Simulation summary

At the r2SCAN meta-GGA level, monoclinic PbGdFeTiO₆ in Pc, no. 7 shows a largest atom-resolved magnetic moment of 6.87 μ_B, a saturation magnetisation μ_0M_s of 0.00 T and an energy of the lowest non-ferromagnetic order relative to the ferromagnetic state of -13 meV per magnetic atom.

At the r2SCAN meta-GGA level, hexagonal FeB in P6̄m2, no. 187 (remark: the magnetic order is undecided) shows a largest atom-resolved magnetic moment of 0.15 μ_B, a saturation magnetisation μ_0M_s of 0.00 T, an abs((N_↑ − N_↓)/(N_↑ + N_↓)) at E_F of 0.00 % and an energy of the lowest non-ferromagnetic order relative to the ferromagnetic state of -0.7 meV per magnetic atom. In the lab, FeB (Pnma) shows an ordered moment of 1.1 μB (for Fe, 4 K, magnetisation) and a saturation moment per atom of 0.56 μB (extrapolated to 0 K).

According to revTPSS, orthorhombic FeNiB₂ in Pmc2₁, no. 26 (remark: the magnetic order is undecided) has a largest atom-resolved magnetic moment of 0.47 μ_B, a saturation magnetisation μ_0M_s of 0.00 T, an abs((N_↑ − N_↓)/(N_↑ + N_↓)) at E_F of 0.00 % and an energy of the lowest non-ferromagnetic order relative to the ferromagnetic state of -3 meV per magnetic atom.

At the r2SCAN meta-GGA level, rhombohedral NiFeO₃ in R3̄, no. 148 shows a largest atom-resolved magnetic moment of 3.22 μ_B, a saturation magnetisation μ_0M_s of 0.49 T, an abs((N_↑ − N_↓)/(N_↑ + N_↓)) at E_F of 100 % and an energy of the lowest non-ferromagnetic order relative to the ferromagnetic state of -178 meV per magnetic atom.

According to DFT-LDA, rhombohedral LiO₂ in R3̄m, no. 166 has a largest atom-resolved magnetic moment of 0.27 μ_B, a saturation magnetisation μ_0M_s of 0.00 T, an abs((N_↑ − N_↓)/(N_↑ + N_↓)) at E_F of 0.00 % and an energy of the lowest non-ferromagnetic order relative to the ferromagnetic state of -8 meV per magnetic atom.

According to r²SCAN+U, orthorhombic Ba₄Mn₃O₁₀ in Cmce, no. 64 has a largest atom-resolved magnetic moment of 2.55 μ_B, a saturation magnetisation μ_0M_s of 0.00 T and an energy of the lowest non-ferromagnetic order relative to the ferromagnetic state of -20 meV per magnetic atom. Experimentally, it has an ordered moment of 2.23 μB (orthorhombic, zigzag chains of face-sharing trimers, powder, for Mn, neutron diffraction).

At the DFT (PBEsol) level, monoclinic LiCu₂Mn₆Te₉ in Cm, no. 8 shows a largest atom-resolved magnetic moment of 3.83 μ_B, a saturation magnetisation μ_0M_s of 0.00 T, an abs((N_↑ − N_↓)/(N_↑ + N_↓)) at E_F of 0.00 % and an energy of the lowest non-ferromagnetic order relative to the ferromagnetic state of -29 meV per magnetic atom.

At the r2SCAN meta-GGA level, orthorhombic MgMnB₂₄C₄ in Imm2, no. 44 shows a largest atom-resolved magnetic moment of 4.18 μ_B, a saturation magnetisation μ_0M_s of 0.00 T and an energy of the lowest non-ferromagnetic order relative to the ferromagnetic state of -17 meV per magnetic atom.